| Compound | Symmetry | Case | Method | Result | lab value |
|---|---|---|---|---|---|
| MgHf₃S₆ | No. 12 | (001) facet | r2SCAN+rVV10 | vacuum work function 3.58 eV | - |
| caesium telluride (Cs₂Te) | No. 194 | - | a learned potential, on a structure that the potential relaxed and DFT didn't | equilibrium volume V0 from ML force field relaxation only (no DFT relaxation) 55.49 A^3/atom; energy of formation ΔEf from a machine-learned interatomic potential at the geometry optimized with that potential rather than DFT -1.053 eV/atom; MLIP energy above competing phases (MLIP-relaxed structure, no DFT relaxation) 150 meV/atom | Cs2Te (Pnma): formation enthalpy -363 kJ/mol (at 298.15 K, by solution calorimetry) |
| Ca3AlGeTe2 | R3m | spin-orbit: if heavy | Eliashberg theory (on r2SCAN's linear response, with PBEsol's spin-orbit correction) | ξ_clean (r²SCAN, incl. spin-orbit coupling correction, if any) 2548 nm; λep⟨(ħω)²⟩ in r²SCAN, including any correction for spin–orbit coupling 110 meV² | - |
| LiNi₄O₅ | No. 87 | - | r2SCAN meta-GGA | total magnetic moment per atom 0.00 μ_B/atom | - |
| InCl₂F | No. 71 | - | r2SCAN+rVV10, harmonic | lowest zone-center optical phonon frequency from r2SCAN (imaginary modes shown as negative) 106 1/cm; frequency of the top phonon branch at Γ at the r2SCAN level, ignoring LO-TO splitting 503 1/cm; r2SCAN minimum phonon frequency ω_min over cell-doubling modes (< 0 if imaginary) 29 1/cm; max. imag. phonon freq. (r2SCAN, listed as negative, 0 if none) -17 1/cm; maximum phonon frequency (r2SCAN) 573 1/cm | - |
| BaSn₇S₈ | No. 146 | - | r2SCAN+rVV10 | theoretical Eg 1.62 eV | - |
| ordered K₀.₈₇₅Na₀.₁₂₅NbO₂F₂ | No. 6 | (101) facet | r2SCAN meta-GGA | surface energy per unit area 0.40 J/m² | - |
| Zn₄Ga₂As₃I₅ | No. 25 | - | r2SCAN meta-GGA | shear modulus μ 19 GPa; tensile modulus 47 GPa | - |
| Zr₃Te₂ | No. 139 | - | r2SCAN+D4 | bulk modulus B 47 GPa | - |
| AcCd₂Ga₂ | No. 139 | spin-orbit: if heavy | the bands' velocities (r2SCAN, with PBEsol's spin-orbit correction) | intraband plasma energy at the r2SCAN level 4.53 eV | - |
| zincblende cadmium(II) telluride | No. 216 | - | HSE06 hybrid DFT | theoretical Eg^dir 1.56 eV | band gap 1.44 eV (β, 300 K) |
| KNi₂CoO₆ | No. 15 | - | r2SCAN+U | four-phonon contribution to the total scattering rate of heat-carrying phonons at 300 K (BTE, r2SCAN+U) 9.4 % | - |
| HgNbS₂ | No. 26 | - | r2SCAN+rVV10 | mass per unit volume 6.93 g/cm³; energy relative to the most stable decomposition products -2 meV/atom; cohesion energy 4.36 eV/atom; D(EF) 0.50 per eV per atom | - |
| BaMgF4 | Cmc21 | - | r2SCAN meta-GGA | mass per unit volume 4.54 g/cm³; energy relative to the most stable decomposition products 4 meV/atom; cohesion energy 5.23 eV/atom | density 4.539 g/cm³ (orthorhombic, 293 K, X-ray density) |
| wurtzite aluminium nitride | - | temperature: 300 | Boltzmann equation in r2SCAN | Tr(κL)/3 (r2SCAN, T = 300 K) 337.0 W/mK; lattice thermal conductivity along the least conductive direction at 300 K (BTE, r2SCAN) 311.45 W/mK; highest-to-lowest directional ratio of lattice thermal conductivity κl at 300 K obtained by solving the BTE with r2SCAN force constants 1.12; ⟨Γ/ω⟩ (phonon BTE, r2SCAN, 300 K) 0.20 %; relative coherence contribution to the lattice thermal conductivity at 300 K (BTE, r2SCAN) 0.00 % | thermal conductivity 180 W/(m K) (wurtzite, ceramic) |
| Zr₄C₃Cl₂ | No. 164 | - | r2SCAN meta-GGA | shear modulus μ 35 GPa; tensile modulus 87 GPa | - |
| Ag₂GaNbO₂(AsO₄)₂ | No. 33 | - | HSE06 hybrid DFT | theoretical Eg 3.83 eV | - |
| ScTe4 | P4/mcc | - | r2SCAN+rVV10 | formation enthalpy -0.65 eV/atom | - |
| zirconium mononitride (ZrN) | No. 194 | - | r2SCAN meta-GGA | electrical resistivity due to phonon scattering at 300 K in the direction of highest conductivity, calculated with r²SCAN 9.24 micro-ohm cm; maximum-to-minimum directional resistivity ratio from the r²SCAN functional 3.76; Ziman resistivity ρe-ph at T = 77 K (r²SCAN) 1.31 micro-ohm cm; phonon-limited temperature coefficient of resistivity α (r2SCAN, 300 K) 0.445 % per K; Drude relaxation time at 300 K (r2SCAN) 10.3 fs; intraband plasma energy at the r2SCAN level 5.12 eV | ZrN (Fm-3m): plasma energy 7.35 eV (film, 295 K, Drude-Lorentz fit to published optical spectra) |
| CaAg2GeTe4 | I-42m | - | r2SCAN meta-GGA | total magnetic moment per atom 0.00 μ_B/atom | - |
| indium(II) sulfide (InS) | No. 12 | carriers: holes | HSE06 with spin-orbit coupling where it matters, averaged at 300 K, over all directions | average effective mass of holes with the HSE06 hybrid functional 1.09 m₀ | - |
| Hf4BeB7 | P-6m2 | - | r2SCAN meta-GGA | shear modulus μ 241 GPa; tensile modulus 541 GPa | - |
| CaNi2Cu2Si | Cmmm | - | r2SCAN meta-GGA | r2SCAN resistivity of a square wire of width 8 nm at 300 K 18.8 micro-ohm cm | - |
| La₂Ge₂Te | No. 166 | - | r2SCAN+rVV10 | formation enthalpy -1.25 eV/atom | - |
| ordered Hg₀.₅Cd₀.₂₅Zn₀.₂₅Se₀.₂₅S₀.₇₅ | No. 25 | - | r2SCAN+rVV10 | mass per unit volume 6.38 g/cm³; energy relative to the most stable decomposition products 41 meV/atom; cohesion energy 2.58 eV/atom | - |
| ordered Mg₀.₇₅Cd₀.₂₅Te | No. 31 | - | HSE06 hybrid DFT | total magnetic moment per atom 0.00 μ_B/atom | - |
| KBaInTe₂ | No. 160 | - | at 0 K, r2SCAN | largest linear electro-optic coefficient at constant strain 12.18 pm/V; maximum clamped electro-optic figure of merit n³r 185.4 pm/V; largest clamped electro-optic figure of merit n³r/ε with ε along the field 15.58 pm/V | - |
| Nb₈Mo₆O₇ | No. 123 | - | r2SCAN meta-GGA | bulk modulus B 252 GPa | - |
| MnAg3 | I4/mmm | - | r2SCAN meta-GGA | atomic volume 16.9 A^3/atom | - |
| NaAgTa₂O₆ | No. 146 | - | r2SCAN meta-GGA | atomic volume 12.0 A^3/atom | - |
| Ag2ZnSnS4 | I-4 | - | HSE06 hybrid DFT | theoretical Eg^dir 1.64 eV | - |
| Sr₂NbO₄ | No. 139 | - | r2SCAN+rVV10 | absolute reflectance anisotropy between polarizations at 633 nm 8 points | - |